When InGaPSb (P3m1) is calculated with DFT-PBEsol, the atomic volume is 27.0 Å3/atom.

When Sr3Au6Zn3Al2Ga (F222) is calculated with DFT-r2SCAN, the atomic volume is 21.5 Å3/atom.

When Ti2MoGe2 (P4/mbm) is calculated with SevenNet-0 (machine-learned potential), the atomic volume is 15.9 Å3/atom.

We ran DFT-PBEsol on Sr4Cu4Si3Ge5 (Cm) and found that its atomic volume is 19.6 Å3/atom.

When Pd5InSe (P4/mmm) is calculated with DFT-r2SCAN, the atomic volume is 16.6 Å3/atom.

When ScSiTe3 (P-31m) is calculated with r2SCAN+D3(BJ), the atomic volume is 30.5 Å3/atom.

When Ce4Cu3PtIn2 (Amm2) is calculated with DFT-r2SCAN, the atomic volume is 22.3 Å3/atom.

We ran DFT-r2SCAN on TaW5As6 (Amm2) and found that its atomic volume is 16.1 Å3/atom.

When Ta2Co3Au2 (R-3m) is calculated with DFT-r2SCAN, the atomic volume is 14.8 Å3/atom.

When A15 Ta3Au is calculated with PET-MAD-S 1.6 (machine-learned potential), the atomic volume is 17.7 Å3/atom. Experimentally, Ta3Au (Pm-3n) has a volume of 17.78 Å³/atom (diffraction).

When FeCo5 (P-3m1) is calculated with DFT-PBEsol, the atomic volume is 10.7 Å3/atom.

We ran DFT-PBEsol on Y4HfZrC6 (C2/m) and found that its atomic volume is 14.6 Å3/atom.